With PET-MAD-S 1.6 (machine-learned potential), we obtain for TiNbGeC [P63mc] (remark: without LO-TO splitting) a highest Γ-point phonon frequency of 620 cm⁻¹.
Calculations on tetragonal WHf2 [I4/mmm] with GGA-PBEsol (remark: without LO-TO splitting) yield a highest Γ-point phonon frequency of 151 cm⁻¹.
Calculations on cubic AlCuNiZr [F-43m] ((001) biaxial strain, ε_∥ = +1.5%, ε_⊥ = 0) with r²SCAN (remark: without LO-TO splitting) yield a highest Γ-point phonon frequency of 273 cm⁻¹.
Calculations on cubic ZnTa3 [Pm-3n] with PET-OMat-S (machine-learned potential) (remark: without LO-TO splitting) yield a highest Γ-point phonon frequency of 226 cm⁻¹.
Calculations on tetragonal Ir2CaSiGe [I4mm] with HISS (remark: without LO-TO splitting) yield a highest Γ-point phonon frequency of 419 cm⁻¹.
With HSEsol, we obtain for CrB-type YGe [Cmcm] (+1.6% biaxial strain in the (001) plane) (remark: without LO-TO splitting) a highest Γ-point phonon frequency of 210 cm⁻¹.
Calculations on tetragonal ordered Sc0.5Al0.5N [P-4m2] ((001)-plane biaxial strain: +2%) with GGA-PBEsol (remark: without LO-TO splitting) yield a highest Γ-point phonon frequency of 628 cm⁻¹.
With GGA-PBEsol, we obtain for trigonal YCdKF6 [P312] (remark: without LO-TO splitting) a highest Γ-point phonon frequency of 444 cm⁻¹.
With GGA-PBEsol, we obtain for ScZn2 [P6/mmm] (-1% biaxial strain in the (0001) plane) (remark: without LO-TO splitting) a highest Γ-point phonon frequency of 239 cm⁻¹.
Calculations on tetragonal Rh6WV [P4/mmm] with PET-MAD-S 1.6 (machine-learned potential) (remark: without LO-TO splitting) yield a highest Γ-point phonon frequency of 241 cm⁻¹.
With r²SCAN, we obtain for tetragonal AlB4N5 [I-4m2] (remark: without LO-TO splitting) a highest Γ-point phonon frequency of 1212 cm⁻¹.
Calculations on hexagonal In2Pd3Ge [P6/mmm] with HSE (remark: without LO-TO splitting) yield a highest Γ-point phonon frequency of 264 cm⁻¹.
Calculations on tetragonal iron diantimonide [I4/mcm] (lattice parameters set to FeBi2 values) with PET-OMat-S (machine-learned potential) (remark: without LO-TO splitting) yield a highest Γ-point phonon frequency of 85 cm⁻¹. In the lab, unstrained FeSb2 (orthorhombic Pnnm) shows a highest zone-centre phonon of 269.1 cm⁻¹ (single crystal, 295 K, infrared reflectance).
Calculations on tetragonal PbCdS2 [P4/mmm] with SevenNet-0 (machine-learned potential) (remark: without LO-TO splitting) yield a highest Γ-point phonon frequency of 168 cm⁻¹.
With HSE, we obtain for tetragonal Ag2LiSbS4 [I-4] (remark: without LO-TO splitting) a highest Γ-point phonon frequency of 367 cm⁻¹.
With rev-vdW-DF2, we obtain for 1T-hafnium diselenide (+1.6% uniaxial deformation along [1-100]) (remark: without LO-TO splitting) a highest Γ-point phonon frequency of 220 cm⁻¹.
With GGA-PBEsol, we obtain for hexagonal SnGaHf4N2 [P-6m2] (remark: without LO-TO splitting) a highest Γ-point phonon frequency of 539 cm⁻¹.
With r²SCAN, we obtain for KBaSb [F-43m] (remark: without LO-TO splitting) a highest Γ-point phonon frequency of 118 cm⁻¹.
Calculations on orthorhombic zirconium monogermanide [Cmcm] with HSE (remark: without LO-TO splitting) yield a highest Γ-point phonon frequency of 257 cm⁻¹.
Calculations on trigonal GaInSeTe [P3m1] with r²SCAN+D3(BJ) (remark: without LO-TO splitting) yield a highest Γ-point phonon frequency of 257 cm⁻¹.
With GGA-PBEsol, we obtain for orthorhombic ordered Ta0.25Nb0.75Mo [Pmmm] (remark: without LO-TO splitting) a highest Γ-point phonon frequency of 256 cm⁻¹.
Calculations on rhombohedral BiSrBaI [R3m] with PET-OMat-S (machine-learned potential) (remark: without LO-TO splitting) yield a highest Γ-point phonon frequency of 113 cm⁻¹.
Calculations on α-PbO2-type germanium dioxide (shear strain of +3% between the [010] and [100] directions) with GGA-PBEsol (remark: without LO-TO splitting) yield a highest Γ-point phonon frequency of 788 cm⁻¹. When unstrained GeO2 (rutile, P42/mnm) is measured, the highest zone-centre phonon is 870 cm⁻¹ (single crystal, nonpolarized backscattering Raman).
With GGA-PBEsol, we obtain for tetragonal Ni2RuTi [P4/mmm] (remark: without LO-TO splitting) a highest Γ-point phonon frequency of 270 cm⁻¹.
Calculations on hexagonal pentacopper silicide [P-62m] with WC (remark: without LO-TO splitting) yield a highest Γ-point phonon frequency of 319 cm⁻¹.
Calculations on CaNi4GeP2 [P4/mmm] with PET-OMat-S (machine-learned potential) (remark: without LO-TO splitting) yield a highest Γ-point phonon frequency of 339 cm⁻¹.
With vdW-DF3-opt1, we obtain for tetragonal ordered Mg0.5Hg0.5Te [P-4m2] ((001)-plane biaxial strain: -0.5%) (remark: without LO-TO splitting) a highest Γ-point phonon frequency of 251 cm⁻¹.
With r²SCAN, we obtain for rhombohedral AlGa2BP4 [R3m] ((11-20) biaxial strain, ε_∥ = -2.25%, ε_⊥ = 0) (remark: without LO-TO splitting) a highest Γ-point phonon frequency of 758 cm⁻¹.
Calculations on monoclinic niobium diphosphide [C2/m] with PET-OMAD-S (machine-learned potential) (remark: without LO-TO splitting) yield a highest Γ-point phonon frequency of 397 cm⁻¹.
Calculations on orthorhombic PtIrRuV [Pmmm] with vdW-DF2 (remark: without LO-TO splitting) yield a highest Γ-point phonon frequency of 196 cm⁻¹.
Calculations on rhombohedral NbLi3S3Te [R3m] ((0001)-plane biaxial strain: -1%) with GGA-PBEsol (remark: without LO-TO splitting) yield a highest Γ-point phonon frequency of 476 cm⁻¹.
Calculations on BaCoAsO6 [P312] with SOGGA (remark: without LO-TO splitting) yield a highest Γ-point phonon frequency of 693 cm⁻¹.